First-principles data

GGA-PBE predicts that Mg2PBr (P3m1) has a unit-cell parameter a of 3.986 Å, a cell parameter along the c axis of 6.798 Å, a density ρ of 2.831 g cm⁻³ and a mean nearest-neighbor separation of 2.585 Å.
GGA-PBE gives rhombohedral LiNaClBr (R3m, No. 160) (at 1.5 GPa) a unit-cell parameter a of 3.877 Å, a cell parameter along the c axis of 19.23 Å, a density ρ of 2.890 g cm⁻³, a mean nearest-neighbor separation of 2.692 Å, a d_min(Na–first shell) of 2.772 Å and a longest center-to-vertex distance in the Na coordination polyhedron of 2.903 Å.
LDA predicts that Mn3FeNi12 (P4/mmm) (+1.5% biaxial strain in the (001) plane) has a unit-cell parameter a of 3.506 Å, a cell parameter along the c axis of 13.59 Å, a density ρ of 9.194 g cm⁻³, a mean nearest-neighbor separation of 2.436 Å, a d_min(Mn–first shell) of 2.438 Å and a longest center-to-vertex distance in the Mn coordination polyhedron of 2.479 Å.
GGA-PBEsol predicts that tetragonal TiZrBa2O6 (P4mm, No. 99) (-2% biaxial strain in the (110) plane) has a unit-cell parameter a of 5.711 Å, a cell parameter along the c axis of 4.085 Å, a density ρ of 6.358 g cm⁻³, a mean nearest-neighbor separation of 2.116 Å, a d_min(Ti–first shell) of 1.817 Å and a longest center-to-vertex distance in the Ti coordination polyhedron of 2.000 Å.
r²SCAN gives tetragonal SnTiSr2O6 (P4/mmm, No. 123) a unit-cell parameter a of 5.638 Å, a cell parameter along the c axis of 4.003 Å, a density ρ of 5.713 g cm⁻³, a mean nearest-neighbor separation of 2.138 Å, a d_min(Sn–first shell) of 2.001 Å and a longest center-to-vertex distance in the Sn coordination polyhedron of 2.040 Å.
GGA-PBE predicts that orthorhombic Ni2Er4B5 (Pmm2, No. 25) has a unit-cell parameter a of 3.794 Å, a lattice constant b of 11.96 Å and a cell parameter along the c axis of 3.781 Å.
r²SCAN predicts that RuCoSi4 (R-3m) (at 1.5 GPa) has a unit-cell parameter a of 3.706 Å, a cell parameter along the c axis of 20.51 Å, a density ρ of 5.560 g cm⁻³ and a mean nearest-neighbor separation of 2.298 Å.
GGA-PBE predicts that rhombohedral TaBiCs4Cl12 (R-3m, No. 166) (+1% biaxial strain in the (0001) plane) has a unit-cell parameter a of 7.850 Å, a density ρ of 3.286 g cm⁻³, a mean nearest-neighbor separation of 2.771 Å, a d_min(Ta–first shell) of 2.375 Å, a longest center-to-vertex distance in the Ta coordination polyhedron of 2.375 Å and a relative change in the (0001) interplanar spacing of -0.815 %.
Experiment gives ZnTe (F-43m) a = 6.082 Å (zincblende, 298 K) and a density of 5.72 g/cm³ (zincblende, 300 K). r²SCAN predicts that ZnTe has a unit-cell parameter a of 6.112 Å, a density ρ of 5.614 g cm⁻³ and a mean nearest-neighbor separation of 2.647 Å.
r²SCAN gives Cs2Sn2Cl3Br3 (Pmm2) (-1.2% biaxial strain in the (001) plane) a unit-cell parameter a of 5.635 Å, a lattice constant b of 8.045 Å, a cell parameter along the c axis of 8.201 Å, a density ρ of 3.793 g cm⁻³, a mean nearest-neighbor separation of 2.957 Å and a d_min(Br–first shell) of 2.799 Å.
When CuAs2 (paxite, P21/c) is measured, the density is 5.97 g/cm³ (calculated from X-ray cell). GGA-PBE predicts that CuAs2 (Pnnm) has a unit-cell parameter a of 4.744 Å, a lattice constant b of 6.049 Å, a cell parameter along the c axis of 3.858 Å, a density ρ of 6.402 g cm⁻³ and a mean nearest-neighbor separation of 2.470 Å.
GGA-PBE predicts that tetragonal B2S2Te (I4_1md, No. 109) (at 4.5 GPa) has a unit-cell parameter a of 6.130 Å, a cell parameter along the c axis of 8.560 Å, a density ρ of 4.405 g cm⁻³, a mean nearest-neighbor separation of 1.981 Å, a d_min(Te–first shell) of 2.239 Å and a longest center-to-vertex distance in the Te coordination polyhedron of 2.239 Å.
rVV10 predicts that monoclinic SnVS4 (C2/m, No. 12) has a unit-cell parameter a of 12.81 Å, a lattice constant b of 3.530 Å, a cell parameter along the c axis of 6.383 Å, a density ρ of 3.947 g cm⁻³, a mean nearest-neighbor separation of 2.443 Å and a conventional-cell β of 119.7 deg.
GGA-PBEsol gives orthorhombic TiZrCr2N4 (Pmm2, No. 25) a unit-cell parameter a of 3.049 Å, a lattice constant b of 4.272 Å, a cell parameter along the c axis of 5.870 Å, a density ρ of 6.495 g cm⁻³ and a mean nearest-neighbor separation of 2.067 Å.
r²SCAN gives tetragonal RuZrSr3O7 (I4mm, No. 107) a unit-cell parameter a of 4.041 Å, a cell parameter along the c axis of 20.68 Å, a density ρ of 5.576 g cm⁻³, a mean nearest-neighbor separation of 2.148 Å, a d_min(Sr–first shell) of 2.404 Å and a longest center-to-vertex distance in the Sr coordination polyhedron of 2.928 Å.
GGA-PBEsol gives FeNi7 (Cmmm) (-1.2% uniaxial strain along [001]) a unit-cell parameter a of 4.911 Å, a lattice constant b of 6.989 Å, a cell parameter along the c axis of 4.856 Å, a density ρ of 9.298 g cm⁻³, a mean nearest-neighbor separation of 2.424 Å and a d_min(Fe–first shell) of 2.428 Å.
PBE+D3(BJ) gives a sheet of In6TeSSe4 a unit-cell parameter a of 4.107 Å, a lattice constant b of 11.57 Å and a mean nearest-neighbor separation of 2.683 Å.
GGA-PBE gives a freestanding sheet of Hf2N2ClBr a unit-cell parameter a of 3.620 Å, a mean nearest-neighbor separation of 2.365 Å and a height difference Δz between the highest and lowest atoms of 6.408 Å.
As measured, AuLa (Cmcm) has a = 3.95, b = 11.2, c = 4.78 Å (on the paper's own axes). GGA-PBEsol predicts that orthorhombic AuLa (Cmcm, No. 63) has a unit-cell parameter a of 3.941 Å, a lattice constant b of 11.36 Å, a cell parameter along the c axis of 4.749 Å, a density ρ of 10.50 g cm⁻³ and a mean nearest-neighbor separation of 3.104 Å.
GGA-PBE predicts that tetragonal Co2Sr2O5 (P4/mmm, No. 123) (spins ferromagnetic) has a unit-cell parameter a of 5.542 Å, a cell parameter along the c axis of 3.680 Å, a density ρ of 5.482 g cm⁻³ and a mean nearest-neighbor separation of 2.023 Å.
In the lab, CoLiF4 (P21/c) shows a = 5.435, b = 4.653, c = 5.539 Å (170 K, neutron powder diffraction, on the paper's own axes). GGA-PBE gives monoclinic CoLiF4 (P2_1/c, No. 14) (-2% uniaxial strain along [100]) (remark: not the ground state) a unit-cell parameter a of 5.395 Å, a lattice constant b of 4.816 Å, a cell parameter along the c axis of 5.592 Å, a density ρ of 3.534 g cm⁻³, a mean nearest-neighbor separation of 1.916 Å and a d_min(Li–first shell) of 1.995 Å.
r²SCAN gives orthorhombic NbTaO4 (Pmmm, No. 47) a unit-cell parameter a of 2.883 Å, a lattice constant b of 7.003 Å, a cell parameter along the c axis of 7.005 Å, a density ρ of 7.933 g cm⁻³, a mean nearest-neighbor separation of 2.006 Å and a d_min(Ta–first shell) of 1.978 Å.
GGA-PBE predicts that orthorhombic AlGa3InSb5 (Imm2, No. 44) (+2.4% biaxial strain in the (001) plane) has a unit-cell parameter a of 4.576 Å, a lattice constant b of 4.578 Å, a cell parameter along the c axis of 30.66 Å, a density ρ of 4.963 g cm⁻³, a mean nearest-neighbor separation of 2.742 Å and a d_min(In–first shell) of 2.850 Å.
GGA-PBE gives trigonal Lu2Ge2O5 (P-3m1, No. 164) (at 4 GPa) a unit-cell parameter a of 3.373 Å, a cell parameter along the c axis of 12.52 Å, a density ρ of 7.745 g cm⁻³, a mean nearest-neighbor separation of 2.252 Å, a d_min(Ge–first shell) of 2.374 Å and a longest center-to-vertex distance in the Ge coordination polyhedron of 2.399 Å.
GGA-PBE gives monoclinic Ti3WO8 (C2/m, No. 12) (+2.25% biaxial strain in the (010) plane) a unit-cell parameter a of 9.652 Å, a lattice constant b of 5.837 Å, a cell parameter along the c axis of 4.814 Å, a density ρ of 5.578 g cm⁻³, a mean nearest-neighbor separation of 1.979 Å and a d_min(Ti–first shell) of 1.963 Å.
GGA-PBEsol gives monoclinic ZnCdMg2O4 (Pm, No. 6) (+2% biaxial strain in the (001) plane) a unit-cell parameter a of 5.433 Å, a lattice constant b of 3.391 Å, a cell parameter along the c axis of 5.690 Å, a density ρ of 4.600 g cm⁻³, a mean nearest-neighbor separation of 2.004 Å and a d_min(Mg–first shell) of 1.942 Å.
GGA-PBE predicts that orthorhombic ReW2O9 (Cmmm, No. 65) (+0.75% uniaxial strain along [100]) has a unit-cell parameter a of 5.446 Å, a lattice constant b of 16.13 Å, a cell parameter along the c axis of 3.819 Å, a density ρ of 6.907 g cm⁻³, a mean nearest-neighbor separation of 1.902 Å and a d_min(Re–first shell) of 1.892 Å.
r²SCAN gives orthorhombic PtIrW2 (Pmm2, No. 25) a unit-cell parameter a of 2.759 Å, a lattice constant b of 4.471 Å, a cell parameter along the c axis of 4.896 Å, a density ρ of 20.76 g cm⁻³ and a mean nearest-neighbor separation of 2.742 Å.
GGA-PBEsol gives monoclinic SbBiN2O (Cc, No. 9) a unit-cell parameter a of 10.77 Å, a lattice constant b of 5.784 Å, a cell parameter along the c axis of 5.839 Å, a density ρ of 7.826 g cm⁻³, a mean nearest-neighbor separation of 2.111 Å and a conventional-cell β of 119.0 deg.
GGA-PBEsol gives monoclinic PbCdO2 (P2_1/m, No. 11) (remark: doubtful) a unit-cell parameter a of 5.196 Å, a lattice constant b of 3.957 Å and a cell parameter along the c axis of 7.385 Å.
GGA-PBEsol gives rhombohedral Cs2GeCl3I3 (R3m, No. 160) a unit-cell parameter a of 7.872 Å, a cell parameter along the c axis of 18.69 Å, a density ρ of 4.100 g cm⁻³ and a mean nearest-neighbor separation of 2.785 Å.
Experimentally, unstrained PbTiO3 (P4mm) has a density of 7.94 g/cm³. Experimentally, unstrained PbTiO3 (tetragonal perovskite, P4mm) has a = 3.902, c = 4.156 Å (single crystal, 298 K, neutron diffraction). GGA-PBE gives tetragonal PbTiO3 (P4mm) (+3.6% uniaxial strain along [001]) a unit-cell parameter a of 3.814 Å, a cell parameter along the c axis of 4.937 Å, a density ρ of 7.008 g cm⁻³, a mean nearest-neighbor separation of 1.989 Å, a d_min(Ti–first shell) of 1.741 Å and a longest center-to-vertex distance in the Ti coordination polyhedron of 1.741 Å.